Within optB88-vdW, zircon-type holmium orthophosphate is found to have a V/N of 11.9 A^3/atom. As measured, it has a volume of 11.86 Å³/atom (diffraction).